{"compound": "orthorhombic tridymite (SiO2)", "space_group": "C2221", "system": "(110) surface, 13.2 Å film", "expt.": "bulk SiO2 (P42/mnm): optical gap = 8.75 eV (single crystal, 290 K, optical absorption threshold)", "method": "HSE06@PBE", "calculated lowest direct bandgap [eV]": 3.499}
{"compound": "tetragonal SrMgInAg", "space_group": "#139", "method": "GGA-PBEsol", "near-Fermi-level density of states (DOS, window half-width ≈ 0.4 eV) [states/eV per atom]": 0.485}
{"compound": "α-MoTe2", "system": "point defect Br(Te), on 1 of 16 sublattice sites", "method": "LDA", "calculated energy of the lowest unoccupied state relative to the highest occupied state [eV]": 0.000}
{"compound": "trigonal InGaS2", "space_group": "#156", "system": "ultrathin sheet, 4-layer-thick film", "method": "HSE06", "calculated lowest direct bandgap [eV]": 1.867}
{"compound": "orthorhombic Co2P", "space_group": "#62", "expt.": "volume = 10.92 Å³/atom (diffraction)", "method": "MACE-MPA-0 (machine-learned potential)", "cell volume per atom [Å^3/atom]": 10.6}
{"compound": "tetragonal MgY2Ge2", "space_group": "#127", "method": "GGA-PBE", "cell volume per atom [Å^3/atom]": 22.8}
{"compound": "B1 ScN(110) surface", "system": "slab thickness = 12.8 Å", "method": "GGA-PBE", "mean nearest-neighbour distance [Å]": 2.147, "slab thickness d between the centres of the outermost atoms [Å]": 10.95, "minimum interatomic distance [Å]": 2.101}
{"compound": "rhombohedral Zr3CN", "space_group": "#161", "system": "neutral point defect V(N), 30-atom supercell", "method": "LDA", "near-Fermi-level density of states (DOS, window half-width ≈ 0.4 eV) [states/eV per atom]": 0.629}